Calculated properties

MgIn2SnAs4 in Aem2
functional: DFT-PBEsol
volume: 27.9 Å³/atom

Ti5Au in P4/mmm
functional: PET-OMat-S (machine-learned potential)
volume: 17.2 Å³/atom

ZrTa5B6 in C2/m, +1% biaxial strain in the (001) plane
functional: DFT-r2SCAN
volume: 12.6 Å³/atom

Zn3SiGe2C3S3 in P31c
functional: DFT-PBEsol
volume: 14.6 Å³/atom

Nb11Ta in Cmmm, at 6 GPa
functional: DFT-PBEsol
volume: 17.0 Å³/atom

Ta4VMn5 in P4/mmm, ε_biax = +2% in the (001) plane
functional: DFT-r2SCAN
volume: 14.1 Å³/atom

U2Pt2In in P4/mbm
functional: DFT-PBEsol
remark: not the ground state
volume: 21.1 Å³/atom

carbon disulphide in P42/mnm, at 4 GPa
functional: HSE06+D3
volume: 20.9 Å³/atom

Ca2Ta2O7 in Fd-3m, -1.6% uniaxial strain along [111]
functional: PET-MAD-S 1.6 (machine-learned potential)
volume: 12.7 Å³/atom
expt.: unstrained Ca2Ta2O7 (Fd-3m): volume 12.67 Å³/atom (diffraction)

Cu2CdHfSe4 in I-42m
functional: DFT-r2SCAN
volume: 24.3 Å³/atom

PuAl3 in Pm-3m
functional: PET-OMat-S (machine-learned potential)
volume: 19.3 Å³/atom

Y2Cu2Cd in Immm
functional: optB88-vdW
volume: 20.8 Å³/atom

Cd3PbSeTe3 in P3m1
functional: DFT-PBEsol
volume: 35.1 Å³/atom

Ag5Cu3 in P2/m
functional: PET-OMAD-S (machine-learned potential)
volume: 14.7 Å³/atom

NiMoCl6 in R-3
functional: SOGGA
volume: 19.7 Å³/atom

WTiS2Se2 in P-6m2
functional: r2SCAN+D3(BJ)
volume: 19.8 Å³/atom

NiAs-type scandium monotelluride, ε_biax = -1.5% in the (10-10) plane
functional: vdW-DF3-opt1
volume: 24.5 Å³/atom

PdCuSn4 in P4/mmm
functional: r2SCAN+SOC
volume: 22.4 Å³/atom

YHf2Al4 in I4/mmm, ε_biax = -1.6% in the (001) plane
functional: BEEF-vdW
volume: 19.9 Å³/atom

GaAl3P2Sb2 in Amm2
functional: HISS
volume: 24.2 Å³/atom

La2NiP in Pnma
functional: DFT-HSE06
volume: 23.5 Å³/atom

tetragonal YNbO4 in I41/a
functional: DFT-HSE06
volume: 12.3 Å³/atom
expt.: YNbO4 (C2/c): volume 12.36 Å³/atom (diffraction)

Sr2PI in R-3m
functional: DFT-r2SCAN
volume: 34.8 Å³/atom

Y2C3N6 in C2/m, -1.2% biaxial strain in the (001) plane
functional: DFT-r2SCAN
volume: 12.5 Å³/atom